Measurements on AgCl (rock-salt, Fm-3m) find a band gap of 3.2 eV (300 K, indirect).
Q: What does HSE06 give for AgCl (space group R3m)?
A: The computed band gap is 1.3 eV.

Q: What does HSE06 give for TaO2Cl2 (space group P2/c)?
A: The computed band gap is 2.4 eV.

Q: What does HSE06 give for As2S (space group C2/c)?
A: The computed band gap is 1.6 eV.

Q: What does HSE06 give for TiNbF8 (space group Cmmm)?
A: The computed band gap is 1.9 eV.

In experiments on PbSnS2 (Pnma), the optical gap is 1.05 eV.
Q: What does HSE06 give for PbSnS2 (space group P21/m)?
A: The computed band gap is 1.2 eV.

Q: What does HSE06 give for GaNbBr6 (space group R-3)?
A: The computed band gap is 0.8 eV.

Task: estimate the DD-r²SCANH result for Si2O3(OH)2·2H2O (space group Cc).
Answer: computed band gap 10.8 eV

Q: What does r2SCAN give for Ta3ReS6 (space group P63/mcm)?
A: The computed band gap is 0.0 eV.

Task: estimate the HSE06 result for ScAl2SbTe6 (space group Pm).
Answer: computed band gap 1.0 eV

Experimentally, Y2NiMnO6 (P21/c) has an optical gap of 1.68 eV (assuming direct allowed transitions, at an unstated temperature, from a Tauc plot of absorption, on a polycrystal with some impurity phases).
Q: What does r²SCAN+U+rVV10 give for double perovskite YNMO?
A: The computed band gap is 2.1 eV.

Q: What does PBE give for YNiAl4 (space group Cmcm)?
A: The computed band gap is 0.0 eV.

Task: estimate the an optimally tuned hybrid with spin-orbit coupling result for Zn2SiS4 (space group Pmn21).
Answer: computed band gap 5.0 eV

Task: estimate the r²SCAN+rVV10 result for NaH2P3O6F6 (space group Cmc21).
Answer: computed band gap 6.4 eV

Q: What does r2SCAN give for YCo3Zn2 (space group P6/mmm)?
A: The computed band gap is 0.0 eV.

Q: What does r2SCAN give for LaNbN3 (space group R-3c)?
A: The computed band gap is 0.0 eV.

Task: estimate the r²SCAN+rVV10 result for LaTe2 (space group P21/c).
Answer: computed band gap 0.0 eV

Task: estimate the r2SCAN result for LaIrIn5 (space group P4/mmm).
Answer: computed band gap 0.0 eV

Q: What does PBE give for LiBeBO3 (space group P-1)?
A: The computed band gap is 6.1 eV.

Task: estimate the PBE result for Ta4Nb2Si2B (space group Amm2).
Answer: computed band gap 0.0 eV

Q: What does DD-RSH-CAM with spin-orbit coupling give for Na2GeP2Se6 (space group C2/m)?
A: The computed band gap is 1.9 eV.

Task: estimate the HSE06 result for Lu3O4Cl (space group P4/mmm).
Answer: computed band gap 2.3 eV

Task: estimate the r2SCAN result for Ta4SbAs3 (space group Pmm2).
Answer: computed band gap 0.0 eV

Q: What does r2SCAN give for Ti6AgAu (space group Pm-3)?
A: The computed band gap is 0.0 eV.

Q: What does r2SCAN give for Mg2RuB2 (space group P4/mbm)?
A: The computed band gap is 0.0 eV.

Measurements on CdSiAs2 (chalcopyrite, I-42d) find a band gap of 1.55 eV.
Q: What does HSE06 give for CdSiAs2 (space group P-4m2)?
A: The computed band gap is 0.2 eV.

Q: What does DD-RSH-CAM with spin-orbit coupling give for BaAgAs (space group P63/mmc)?
A: The computed band gap is 0.6 eV.

Q: What does HSE06 give for Ba2Bi3F13 (space group I4mm)?
A: The computed band gap is 6.0 eV.

Q: What does HSE06 give for BaAgF4 (space group Cmc21)?
A: The computed band gap is 2.7 eV.

Task: estimate the DD-r²SCANH result for LiB3CO3 (space group C2).
Answer: computed band gap 4.9 eV

Q: What does r2SCAN give for LuPaPt2 (space group Amm2)?
A: The computed band gap is 0.0 eV.

Task: estimate the HSEsol result for NaBaInP2 (space group I-4m2).
Answer: computed band gap 0.9 eV

Task: estimate the r2SCAN result for MnPdAs (space group P21/m).
Answer: computed band gap 0.0 eV